First-principles data

Within r2SCAN+rVV10, LiMgAlH6 [P321] is found to have a mass per unit volume of 1.36 g/cc, an energy above the lowest-energy combination of other phases of -12 meV per atom and an atomisation energy per atom of 2.62 eV per atom. chalcopyrite GaCuSe2 was studied in HSE06, where its ΔE_f equals -0.64 eV per atom. In the lab, it shows a formation enthalpy of -316.6 kJ/mol. orthorhombic Sn2Ta [Fddd] was studied in PBEsol, where its electrical resistivity of a square nanowire 8 nm wide at 300 K equals 63.2 micro-ohm cm. Within r2SCAN, the (20-21) surface of D019 Mn3Ga [P63/mmc] is found to have a work function Φ of 4.27 eV. tetragonal Ga2SiTe [I-42d] was studied in r2SCAN, where its ΔE_f equals -0.20 eV per atom. Within r2SCAN+rVV10, orthorhombic Cd2HgSe2S [Cmc2_1] is found to have a modulus of elasticity in shear of 14 GPa and a modulus of elasticity of 38 GPa. Within r2SCAN, the orthorhombic Ti2CaO4 (130) surface [Cmcm] is found to have a surface energy per unit area of 1.03 J m-2. orthorhombic SnCdLi2S4 [Pmn2_1] (temperature: 300, mass of: Li, mass: 63.5) was studied in Boltzmann equation in r2SCAN+rVV10, with Li's mass set to 63.5, where its share of κ_lat due to interband phonon tunnelling at 300 K (r2SCAN, Boltzmann equation, mass substitution on one element) equals 2.65 %, its four-phonon contribution to the total scattering rate of heat-carrying phonons at 300 K with one element's mass modified (BTE, r2SCAN) equals 14.4 %, its mean free path Λ_50 at which the normalized cumulative κ_lat reaches 0.5 (r²SCAN BTE, one element's mass modified, T = 300 K) equals 102.5 nm, its κ_L along a at 300 K (BTE, r2SCAN, one element's mass modified) equals 5.87 W/(m·K), its b-direction κ_ph at 300 K from the Peierls–Boltzmann equation at the r²SCAN level, with one element assigned a different atomic mass equals 3.37 W/(m·K) and its κ_ph ∥ c (300 K, phonon BTE, DFT-r2SCAN, modified mass for one element) equals 5.29 W/(m·K). tetragonal SnCdAg2Te4 [I-4] was studied in r2SCAN+rVV10, where its modulus of elasticity in shear equals 13 GPa and its modulus of elasticity equals 35 GPa. monoclinic Sc5GeSe5 [C2/m] was studied in r2SCAN, where its ρ(300 K) for 8 nm × 8 nm wire (r2SCAN, SOC-corrected where applicable) equals 46.6 micro-ohm cm, its Drude relaxation time at 300 K (r2SCAN, with any spin-orbit correction) equals 21.7 fs, its resistivity due to phonon scattering at 77 K, calculated with Ziman's formula equals 3.26 micro-ohm cm, its unscreened plasma frequency (r2SCAN, spin-orbit corrected where applicable) equals 2.82 eV, its relative increase in electron-phonon resistivity with temperature at 300 K in r²SCAN (spin-orbit correction included, if any) equals 0.382 % per K and its maximum-to-minimum directional resistivity ratio from r2SCAN with any spin-orbit coupling correction equals 1.27. HfNb2C3 [P-3m1] was studied in r2SCAN, for the best-conducting or the mean polarisation (remark: above a zero of ε1 at 2.00 eV that is too damped to count), where its ħω_p of the lowest plasmon (most conductive polarisation or polarisation average) equals 22.53 eV. CaGaP [Cmcm] (temperature: 300, grain: 20) was studied in HSE06 (remark: without scattering by electrons; metallic, and in good metals electrons carry most of the heat; the lattice part leaves out scattering by electrons, so may be too high), where its lattice thermal conductivity along the most conductive direction at 300 K from the Boltzmann transport equation with HSE06 equals 8.72 W/(m·K), its HSE06-BTE average κ_lat at 300 K with no isotope scattering equals 7.51 W/(m·K), its κ_L along a at 300 K (HSE06, BTE) equals 8.28 W/(m·K), its BTE-calculated LTC along the b axis at 300 K using HSE06 equals 5.17 W/(m·K) and its HSE06 lattice thermal conductivity κ_lat in the c direction at 300 K from the phonon Boltzmann equation equals 8.72 W/(m·K). tetragonal In3Pd2Mg [P-4m2] was studied in r2SCAN, where its magnetic moment equals 0.00 μ_B/atom. orthorhombic Sn6CuY2 [Cmmm] was studied in r2SCAN, where its bulk modulus B equals 66 GPa. Within optB86b-vdW, rhombohedral BiAsTe3 [R3m] is found to have a magnetic moment of 0.00 μ_B/atom. Within r2SCAN's bands fitted to HSE06's (with spin-orbit coupling), tetragonal BeMgGe2P4 [I-4] is found to have an E_CBM − E_VBM of the bands used (HSE06+SOC) of 1.90 eV. Within PBEsol, orthorhombic MgGeN2 is found to have a ΔE_f of -0.67 eV per atom. 211 MAX phase AlNb2C was studied in r2SCAN, where its ρ(300 K) for 8 nm × 8 nm wire (r2SCAN, SOC-corrected where applicable) equals 20.6 micro-ohm cm, its Drude relaxation time at 300 K (r2SCAN, with any spin-orbit correction) equals 13.3 fs, its resistivity due to phonon scattering at 77 K, calculated with Ziman's formula equals 1.57 micro-ohm cm, its unscreened plasma frequency (r2SCAN, spin-orbit corrected where applicable) equals 4.76 eV, its relative increase in electron-phonon resistivity with temperature at 300 K in r²SCAN (spin-orbit correction included, if any) equals 0.425 % per K and its maximum-to-minimum directional resistivity ratio from r2SCAN with any spin-orbit coupling correction equals 5.05. Within Boltzmann equation in r2SCAN, with Rb's mass set to 204.4, RbV3O8 [P21/m] (temperature: 300, mass of: Rb, mass: 204.4) is found to have a directionally averaged κ_L at 300 K from the r2SCAN phonon BTE with one element's mass altered of 1.30 W/(m·K), a r2SCAN Boltzmann-transport lattice thermal conductivity κ_l along the best-conducting direction at 300 K after mass substitution on one element of 1.73 W/(m·K), a r2SCAN BTE phonon thermal conductivity κ_ph in the direction of poorest heat conduction at 300 K, with one element assigned a different mass of 0.62 W/(m·K), a lattice thermal conductivity anisotropy κ_max/κ_min at 300 K with one element's mass changed (BTE, r2SCAN) of 2.77, an isotopically pure average lattice thermal conductivity at 300 K (r2SCAN, BTE, one element's mass changed) of 1.30 W/(m·K) and a mean relative phonon linewidth at 300 K (BTE, r2SCAN, one element's mass changed) of 2.90 %. Within optB86b-vdW, monoclinic Ta2Te3 [C2/m] is found to have a V/N of 26.2 Å³/atom. When it is measured, the volume is 25.83 Å³/atom (diffraction). tetragonal Zn4CdSe4S [I-4] (temperature: 300) was studied in r2SCAN, where its κ_L along the highest-κ direction at 300 K (r2SCAN, BTE) equals 7.81 W/(m·K), its directionally averaged lattice thermal conductivity κ_l at 300 K for a monoisotopic composition (Peierls–Boltzmann equation, r2SCAN) equals 7.80 W/(m·K), its four-phonon scattering fraction for heat-carrying modes at 300 K from the Boltzmann transport equation with r2SCAN equals 12.6 %, its phonon mean free path at which the normalized cumulative κ_L reaches 0.5 (BTE with r2SCAN, T = 300 K) equals 196.2 nm, its BTE-calculated LTC along the a axis at 300 K using r2SCAN equals 7.81 W/(m·K) and its b-axis lattice thermal conductivity at 300 K from the Boltzmann transport equation with r2SCAN equals 7.81 W/(m·K). rhombohedral GeS2 [R-3m] was studied in r2SCAN+rVV10, where its ΔE_f equals -0.28 eV per atom. In the lab, GeS2 (P21/c) shows a formation enthalpy of -125 kJ/mol (at 298 K, by fluorine bomb calorimetry). MgZn4Te5 [P3m1] was studied in Boltzmann equation in r2SCAN+rVV10, where its ratio of largest to smallest principal lattice thermal conductivity at 300 K from the phonon Boltzmann equation at the r²SCAN level equals 1.65, its smallest principal value of the lattice thermal conductivity tensor at 300 K from the Boltzmann transport equation with r²SCAN equals 7.53 W/(m·K), its average frequency-normalised phonon linewidth at 300 K (Boltzmann transport, r2SCAN) equals 1.03 % and its r²SCAN+rVV10 κ_l,avg at T = 300 K equals 10.8 W/(m·K). tetragonal GaNdSb2 [I-42d] was studied in r2SCAN+rVV10, where its ΔE_f equals -0.78 eV per atom.